Computed values

crystal; space group; case; experimental value; method; remark; result
MgCd2Zn2S5; R3m, rhombohedral; at 2 gigapascals; -; HSE06+D3(BJ)-ATM; -; calculated energy gap 2.69 eV
MgCdSn2O6; R3, rhombohedral; -; -; PBE+D3(BJ); -; formation enthalpy -1.71 eV per atom
BaMnSb2; I4/mmm, tetragonal; +0.5% axial strain in the [110] direction; unstrained BaMnSb2 (D023, I4/mmm): a = 4.53, c = 24.34 Å; GGA-PBEsol; -; "a 4.394 angstrom; c 24.05 angstrom; density ρ 6.232 g/cm³; average nearest-neighbor distance ⟨dNN⟩ 3.001 angstrom; shortest Ba–neighbor distance in the first coordination shell 3.534 angstrom; longest Ba–X distance (X = first-shell neighbor) 3.918 angstrom"
Al3PAs2; I-4m2; +2.4% uniaxial strain along [001]; -; SCAN; -; "elastic strain energy 3.459 meV per atom; uniaxial tensile stress (negative in compression) 2.146 GPa"
ordered ZnS0.6Se0.4; Cm, monoclinic; +3% axial strain in the [001] direction; -; Stillinger-Weber (force field); -; "elastic strain energy 5.686 meV per atom; uniaxial tensile stress (negative in compression) 2.926 GPa"
SnSi5C6; Cm; +1.2% biaxial strain in the (001) plane; -; HSE06@PBE; -; calculated energy gap 1.91 eV
ordered In0.4Ga0.6P; C2, monoclinic; -; -; vdW-DF; -; directionally averaged hole effective mass (harmonic mean) 0.124 m_e
In2CuSn; P2_1/m, monoclinic; -; -; PET-MAD-S 1.6 (machine-learned potential); -; V/N 22.2 Å3/atom
In4Se3S; R3m; -2.4% biaxial strain in the (0001) plane; -; PBE0@PBE; -; calculated minimum direct energy gap 1.866 eV
TiMoCo6; P4/mmm, tetragonal; -; -; GGA-PBEsol; -; near-Fermi-level density of states (DOS, window half-width ≈ 0.2 eV) 0.931 states/eV per atom
NiPd; R-3m, rhombohedral; -; -; r²SCAN; -; "near-Fermi-level density of states (DOS, window half-width ≈ 0.2 eV) 0.649 states/eV per atom; average Fermi velocity 4.712 10⁵ m/s; spin polarisation of the electronic states near the Fermi level -55.59 %; maximum local spin moment 0.946 Bohr magnetons"
BaSr2Pb3O9; P4/mmm, tetragonal; -; -; r²SCAN; -; V/N 15.4 Å3/atom
anatase TiO2; I4_1/amd, tetragonal; +2% biaxial strain in (001), no Poisson relaxation; -; GFN1-xTB (tight binding); -; "elastic strain energy 8.586 meV per atom; average of the two in-plane principal stresses (tension taken as positive) 6.354 GPa"
PdTaVS6; -; 2D sheet; -; LDA; -; E_vac − EF 5.48 eV
cuprite (Cu2O); -; -; -; LDA; -; softest optical mode frequency at q = 0 (negative if unstable) 57.58 1/cm
SrFe2HfO6; R3, rhombohedral; +3% biaxial strain in (0001), no Poisson relaxation; -; mBJ; -; maximum local spin moment 4.046 Bohr magnetons
ordered Ge0.5Si0.5N; R3m, rhombohedral; -; -; PBE+D3(BJ); -; calculated minimum direct energy gap 2.180 eV
ordered Sc0.5Al0.5N; R3m, rhombohedral; +1.5% biaxial strain in (10-10), no Poisson relaxation; -; GGA-PBEsol; -; calculated minimum direct energy gap 3.103 eV
PbFCl-type CaHBr; -; -; -; SevenNet-l3i5+D3(BJ) (machine-learned potential); without LO-TO splitting; highest-frequency Γ mode without LO–TO splitting 1172 1/cm
cubic CsPbBr3; Pm-3m; -; -; r2SCAN+D3(BJ); -; formation enthalpy -1.65 eV per atom
CsPbBr2I; P4/mmm, tetragonal; -0.8% biaxial strain parallel to (100); -; PBE+D3; -; softest optical mode frequency at q = 0 (negative if unstable) 13.29 1/cm
CoRu; P6_3/mmc, hexagonal; -; -; r²SCAN; -; magnetic moment per atom 1.12 Bohr magnetons per atom
RuSe2; Pnnm; -; -; GW (G₀W₀@PBEsol); -; calculated minimum direct energy gap 1.090 eV
TaNbC2; R-3m; -; -; GGA-PBE; -; V/N 11.2 Å3/atom
Ge2BC2; I4/mmm, tetragonal; -; -; GGA-PBEsol; -; near-Fermi-level density of states (DOS, window half-width ≈ 0.2 eV) 0.148 states/eV per atom
TiSi2O6; C222; -1.5% biaxial strain in the (100) plane; -; optB88-vdW; doubtful: the cell isn't fully relaxed; V/N 15.5 Å3/atom
HfWN2; P-6m2, hexagonal; P-6m2-type order, 25% pairs of dissimilar atoms; -; GGA-PBEsol; -; near-Fermi-level density of states (DOS, window half-width ≈ 0.4 eV) 0.177 states/eV per atom
Co3NiSi4; R3; -1% biaxial strain in the (0001) plane; -; GGA-PBEsol; -; "a 6.153 angstrom; c 7.710 angstrom; density ρ 6.854 g/cm³; average nearest-neighbor distance ⟨dNN⟩ 2.293 angstrom; shortest Si–neighbor distance in the first coordination shell 2.283 angstrom; longest Si–X distance (X = first-shell neighbor) 2.741 angstrom"
L12 MnPt3; Pm-3m; -; ordered moment = 3.6 μB (for Mn, 77 K, neutron diffraction with magnetization); GGA-PBEsol; -; "near-Fermi-level density of states (DOS, window half-width ≈ 0.2 eV) 0.803 states/eV per atom; average Fermi velocity 4.112 10⁵ m/s; spin polarisation of the electronic states near the Fermi level 28.35 %; maximum local spin moment 3.670 Bohr magnetons"
NaAuBr2; R-3m, rhombohedral; -; -; PET-OMat-S (machine-learned potential); -; formation enthalpy -0.75 eV per atom
LiZnSb; P4/nmm, tetragonal; +1% biaxial strain parallel to (100); -; rev-vdW-DF2; -; V/N 21.6 Å3/atom
ordered ZnS0.75Se0.25; P3m1, trigonal; -; -; GGA-PBEsol; -; "a 3.835 angstrom; c 12.57 angstrom; density ρ 4.531 g/cm³; average nearest-neighbor distance ⟨dNN⟩ 2.332 angstrom; shortest Zn–neighbor distance in the first coordination shell 2.311 angstrom; longest Zn–X distance (X = first-shell neighbor) 2.443 angstrom"